[r²SCAN+rVV10] Ni6Pd2Sn3Sb (No. 25): volume = 15.9 Å³ per atom
[PET-OMat-S (machine-learned potential)] MnS (No. 225) (remark: not the ground state): volume = 15.4 Å³ per atom; vs experiment: volume = 17.82 Å³/atom (diffraction)
[PET-OMat-S (machine-learned potential)] TaCrGe (No. 189): volume = 14.7 Å³ per atom
[r²SCAN] In2Al4As5Sb (P3m1): volume = 25.7 Å³ per atom
[r²SCAN] WNb4 (No. 12): volume = 17.5 Å³ per atom
[GGA-PBEsol] Co4Pt5Ni (No. 123), P = 1.5 GPa: volume = 12.8 Å³ per atom
[rev-vdW-DF2] InTeCl (C2/m): volume = 34.7 Å³ per atom
[DFT-LDA] TiNbN2 (P4/mmm), -0.8% biaxial strain in the (001) plane: volume = 9.7 Å³ per atom
[rev-vdW-DF2] Nb2Zr2Se7Te (Pm): volume = 23.7 Å³ per atom
[PET-OMat-S+D3(BJ) (machine-learned potential)] SeO2 (No. 135), uniaxially strained by -3.6% along [100]: volume = 14.8 Å³ per atom; vs experiment: unstrained SeO2 (P42/mbc): volume = 14.75 Å³/atom (286 K, diffraction)
[r²SCAN] ordered SnS0.25Se0.25Te0.5 (No. 65), P = 4 GPa: volume = 27.3 Å³ per atom
[GGA-PBEsol] Zr2PdAuGa2 (No. 156), P3m1-ordered, unlike-pair fraction 50%: volume = 17.2 Å³ per atom
[MS-B86bl] Be3Hg3SeTe5 (No. 156): volume = 27.9 Å³ per atom
[GFN1-xTB (tight binding)] SiC (No. 156), uniaxially strained by -1% along [1-100]: volume = 11.2 Å³ per atom; vs experiment: unstrained SiC (51-layer polytype, R3m): volume = 10.34 Å³/atom (diffraction)
[PET-OMat-S+D3(BJ) (machine-learned potential)] C14H4Br10 (No. 2): volume = 17.3 Å³ per atom; vs experiment: volume = 17.65 Å³/atom (273 K, diffraction)
[SevenNet-0 (machine-learned potential)] Ti6Ga2O (No. 225): volume = 15.1 Å³ per atom